DFT results

Task: estimate the SevenNet-l3i5 (machine-learned potential) result for tetragonal SrSnHf2O6 [P4/mmm, tetragonal].
Answer: elastic tensor component C44 58.31 GPa, Poisson's ratio ν_H in the Hill approximation 0.291, aggregate compressional wave velocity V_P 5.928 km/s, transverse wave speed c_T in a polycrystalline solid 3.221 km/s and θ_D^el 441.7 K

Task: estimate the r²SCAN result for cubic CoGaAl [F-43m, cubic].
Answer: elastic tensor component C44 51.41 GPa, Poisson's ratio ν_H in the Hill approximation 0.330, aggregate compressional wave velocity V_P 5.819 km/s, transverse wave speed c_T in a polycrystalline solid 2.932 km/s and θ_D^el 398.9 K

Q: What does MACE-MPA-0 (machine-learned potential) give for tetragonal Cs2BrI [P4/mmm, tetragonal]?
A: The elastic tensor component C44 is 3.48 GPa.

Task: estimate the MACE-MPA-0 (machine-learned potential) result for tetragonal Pb2GaNbO6 [P4/mmm, tetragonal].
Answer: elastic tensor component C44 65.08 GPa

Q: What does PET-OMAD-S (machine-learned potential) give for tetragonal AuZnH2 [P4/mmm, tetragonal] (remark: doubtful: it relaxed to a cell whose proportions differ from the given one's by over 8%)?
A: The elastic tensor component C44 is 12.20 GPa, the Poisson's ratio ν_H in the Hill approximation is 0.335, the aggregate compressional wave velocity V_P is 2.978 km/s, the transverse wave speed c_T in a polycrystalline solid is 1.484 km/s and the θ_D^el is 218.5 K.

Q: What does r²SCAN give for B2 LuAu [Pm-3m, cubic]?
A: The elastic tensor component C44 is 49.98 GPa, the Poisson's ratio ν_H in the Hill approximation is 0.311, the aggregate compressional wave velocity V_P is 3.425 km/s, the transverse wave speed c_T in a polycrystalline solid is 1.794 km/s and the θ_D^el is 214.6 K.

Q: What does PBEsol give for Ag [Fm-3m]?
A: The elastic tensor component C44 is 53.32 GPa, the Poisson's ratio ν_H in the Hill approximation is 0.367, the aggregate compressional wave velocity V_P is 3.922 km/s, the transverse wave speed c_T in a polycrystalline solid is 1.800 km/s and the θ_D^el is 236.6 K.
In the lab, it shows a C44 of 46.12 GPa (300 K, adiabatic), a Poisson's ratio of 0.37 (polycrystal, 295 K), a longitudinal speed of sound of 3650 m/s, or 3.65 km/s (298 K), a transverse speed of sound of 1610 m/s (298 K) and a Debye temperature of 214 K (from elastic constants).

Q: What does MACE-MPA-0 (machine-learned potential) give for 2H-CuAlO2 [P63/mmc]?
A: The elastic tensor component C44 is 37.19 GPa, the Poisson's ratio ν_H in the Hill approximation is 0.308, the aggregate compressional wave velocity V_P is 7.354 km/s, the transverse wave speed c_T in a polycrystalline solid is 3.872 km/s and the θ_D^el is 592.2 K.

Q: What does PBE give for cubic SrHg [Pm-3m, cubic] (with the lattice vectors of CaHg)?
A: The elastic tensor component C44 is 33.27 GPa, the Poisson's ratio ν_H in the Hill approximation is 0.320, the aggregate compressional wave velocity V_P is 3.201 km/s, the transverse wave speed c_T in a polycrystalline solid is 1.647 km/s and the θ_D^el is 182.1 K.

Task: estimate the PBEsol result for cubic tantalum [Im-3m, cubic].
Answer: elastic tensor component C44 75.01 GPa, Poisson's ratio ν_H in the Hill approximation 0.355 and aggregate compressional wave velocity V_P 4.188 km/s
In experiments on it, the C44 is 82 GPa (bcc, 300 K, adiabatic), the Poisson's ratio is 0.342 (bcc, 298 K) and the longitudinal speed of sound is 4240 m/s (bcc (A2)).

Task: estimate the PET-OMat-S (machine-learned potential) result for RhCo3Ni4Al8 [P4/mmm].
Answer: elastic tensor component C44 121.9 GPa, Poisson's ratio ν_H in the Hill approximation 0.314, aggregate compressional wave velocity V_P 6.428 km/s, transverse wave speed c_T in a polycrystalline solid 3.349 km/s and θ_D^el 486.1 K

Q: What does MACE-MPA-0+D3(BJ) (machine-learned potential) give for hexagonal ScLu2AlO6 [P-6m2, hexagonal]?
A: The elastic tensor component C44 is 108.1 GPa, the Poisson's ratio ν_H in the Hill approximation is 0.302, the aggregate compressional wave velocity V_P is 6.209 km/s, the transverse wave speed c_T in a polycrystalline solid is 3.305 km/s and the θ_D^el is 479.1 K.

Task: estimate the MACE-MPA-0 (machine-learned potential) result for lonsdaleite germanium (relaxed from the hexagonal diamond structure).
Answer: elastic tensor component C44 41.48 GPa, total energy with respect to the P63/mmc structure -2.98 meV/atom, Poisson's ratio ν_H in the Hill approximation 0.246, calculated Vickers hardness (empirical relation) 7.097 GPa, aggregate compressional wave velocity V_P 5.222 km/s and transverse wave speed c_T in a polycrystalline solid 3.031 km/s
Experimentally, Ge (Fd-3m) has a Poisson's ratio of 0.28, a longitudinal speed of sound of 5.41 km/s and a transverse speed of sound of 3.1 km/s (293 K). Experimentally, Ge (diamond, Fd-3m) has a Knoop hardness of 800 kgf/mm², or 7.85 GPa (298 K).

Task: estimate the PET-OMAD-S+D3(BJ) (machine-learned potential) result for rutile germania [P42/mnm, tetragonal].
Answer: elastic tensor component C44 151.3 GPa, Poisson's ratio ν_H in the Hill approximation 0.279, aggregate compressional wave velocity V_P 7.996 km/s, transverse wave speed c_T in a polycrystalline solid 4.428 km/s and θ_D^el 698.3 K
When it is measured, the C44 is 161.5 GPa (single crystal, ultrasonics), the Poisson's ratio is 0.256 (rutile, 293 K, Hill average of single-crystal elastic constants, ultrasonic pulse), the longitudinal speed of sound is 8.56 km/s (rutile, 298 K), the transverse speed of sound is 4.85 km/s (rutile, polycrystal) and the Debye temperature is 870 K (tetragonal).

Task: estimate the PBE+D3(BJ) result for Sb2TeSe [P3m1].
Answer: elastic tensor component C44 39.98 GPa

Q: What does r2SCAN+rVV10 give for cubic HfAg3 [Pm-3m, cubic]?
A: The elastic tensor component C44 is 45.80 GPa, the Poisson's ratio ν_H in the Hill approximation is 0.396, the aggregate compressional wave velocity V_P is 3.727 km/s, the transverse wave speed c_T in a polycrystalline solid is 1.549 km/s and the θ_D^el is 198.0 K.

Q: What does PET-OMat-S (machine-learned potential) give for tetragonal Ag6InSn [P4/mmm, tetragonal]?
A: The elastic tensor component C44 is 22.64 GPa, the Poisson's ratio ν_H in the Hill approximation is 0.420, the aggregate compressional wave velocity V_P is 3.107 km/s, the transverse wave speed c_T in a polycrystalline solid is 1.152 km/s and the θ_D^el is 145.3 K.

Task: estimate the PET-OMat-S (machine-learned potential) result for rhombohedral SnNiTe2 [R-3m, rhombohedral].
Answer: elastic tensor component C44 34.28 GPa, Poisson's ratio ν_H in the Hill approximation 0.330, aggregate compressional wave velocity V_P 3.485 km/s, transverse wave speed c_T in a polycrystalline solid 1.756 km/s and θ_D^el 202.3 K

Task: estimate the PBE+D3(BJ) result for trigonal GeSSe [P3m1, trigonal].
Answer: elastic tensor component C44 11.24 GPa and Poisson's ratio ν_H in the Hill approximation 0.266

Task: estimate the MACE-MPA-0 (machine-learned potential) result for Y4AgHg2Cd [R-3m].
Answer: elastic tensor component C44 23.16 GPa, Poisson's ratio ν_H in the Hill approximation 0.309, aggregate compressional wave velocity V_P 3.489 km/s, transverse wave speed c_T in a polycrystalline solid 1.833 km/s and θ_D^el 207.2 K

Q: What does PET-OMAD-S (machine-learned potential) give for rhombohedral W3Mo4 [R3m, rhombohedral]?
A: The elastic tensor component C44 is 110.8 GPa, the Poisson's ratio ν_H in the Hill approximation is 0.332, the aggregate compressional wave velocity V_P is 5.383 km/s, the transverse wave speed c_T in a polycrystalline solid is 2.699 km/s and the θ_D^el is 361.4 K.

Q: What does PET-MAD-S 1.6+D3(BJ) (machine-learned potential) give for rhombohedral Sc2YAl2N5 [R-3m, rhombohedral]?
A: The elastic tensor component C44 is 143.3 GPa, the Poisson's ratio ν_H in the Hill approximation is 0.214, the aggregate compressional wave velocity V_P is 9.218 km/s, the transverse wave speed c_T in a polycrystalline solid is 5.558 km/s and the θ_D^el is 833.7 K.

Task: estimate the r2SCAN+rVV10 result for Mn [Fm-3m] (remark: doubtful).
Answer: elastic tensor component C44 192.4 GPa, Poisson's ratio ν_H in the Hill approximation 0.308, aggregate compressional wave velocity V_P 7.532 km/s, transverse wave speed c_T in a polycrystalline solid 3.970 km/s and θ_D^el 606.3 K
Measurements on Mn (A12, I-43m) find a transverse speed of sound of 3280 m/s, or 3.28 km/s. Measurements on Mn (I-43m) find a Poisson's ratio of 0.24 (polycrystal, derived from measured elastic moduli). Measurements on Mn (cubic, I-43m) find a Debye temperature of 400 K (mean value). Measurements on Mn (α, I-43m) find a longitudinal speed of sound of 5560 m/s (293 K).

Q: What does PET-OMAD-S (machine-learned potential) give for rhombohedral TaNbVC2 [R3m, rhombohedral]?
A: The elastic tensor component C44 is 92.53 GPa, the Poisson's ratio ν_H in the Hill approximation is 0.291, the aggregate compressional wave velocity V_P is 6.196 km/s, the transverse wave speed c_T in a polycrystalline solid is 3.365 km/s and the θ_D^el is 492.2 K.

Q: What does MACE-MPA-0 (machine-learned potential) give for rhombohedral Ca2TiGeO6 [R3, rhombohedral]?
A: The elastic tensor component C44 is 50.47 GPa.

Q: What does SevenNet-l3i5 (machine-learned potential) give for trigonal Ta2WCN2 [P3m1, trigonal]?
A: The elastic tensor component C44 is 154.2 GPa, the Poisson's ratio ν_H in the Hill approximation is 0.297, the aggregate compressional wave velocity V_P is 6.079 km/s, the transverse wave speed c_T in a polycrystalline solid is 3.264 km/s and the θ_D^el is 491.0 K.

Task: estimate the r²SCAN result for rock salt indium arsenide.
Answer: elastic tensor component C44 21.72 GPa, Poisson's ratio ν_H in the Hill approximation 0.305, aggregate compressional wave velocity V_P 4.115 km/s, transverse wave speed c_T in a polycrystalline solid 2.180 km/s and θ_D^el 255.2 K
In experiments on InAs (F-43m), the Poisson's ratio is 0.282 (isotropic average of measured elastic constants), the longitudinal speed of sound is 4.28 km/s, the transverse speed of sound is 2.35 km/s and the Debye temperature is 249 K (bulk value).

Task: estimate the MACE-MPA-0 (machine-learned potential) result for rhombohedral KAsGeO [R3m, rhombohedral] (remark: doubtful: it relaxed to a cell whose proportions differ from the given one's by over 8%).
Answer: elastic tensor component C44 0.63 GPa and Poisson's ratio ν_H in the Hill approximation 0.372

Q: What does rVV10 give for trigonal GeSnS3Se [P3m1, trigonal] (with the lattice vectors of ZrSnS3Se)?
A: The elastic tensor component C44 is 8.01 GPa.

Q: What does PBE give for W [Im-3m]?
A: The elastic tensor component C44 is 145.2 GPa, the Poisson's ratio ν_H in the Hill approximation is 0.288, the aggregate compressional wave velocity V_P is 5.161 km/s, the transverse wave speed c_T in a polycrystalline solid is 2.814 km/s and the θ_D^el is 369.9 K.
As measured, W (Im-3m) has a C44 of 151 GPa (bcc, single crystal, 298 K), a Poisson's ratio of 0.28 (polycrystal, 295 K), a longitudinal speed of sound of 5.17 km/s, a transverse speed of sound of 2890 m/s (298 K, annealed) and a Debye temperature of 383 K (calorimetric, low-temperature limit).

Q: What does MACE-MPA-0 (machine-learned potential) give for Ba3ZrRu2O9 [P4/mmm]?
A: The elastic tensor component C44 is 73.88 GPa, the Poisson's ratio ν_H in the Hill approximation is 0.302, the aggregate compressional wave velocity V_P is 6.147 km/s, the transverse wave speed c_T in a polycrystalline solid is 3.277 km/s and the θ_D^el is 450.7 K.

Q: What does PET-OMat-S (machine-learned potential) give for tetragonal GaAl2N3 [I-4m2, tetragonal]?
A: The elastic tensor component C44 is 164.7 GPa.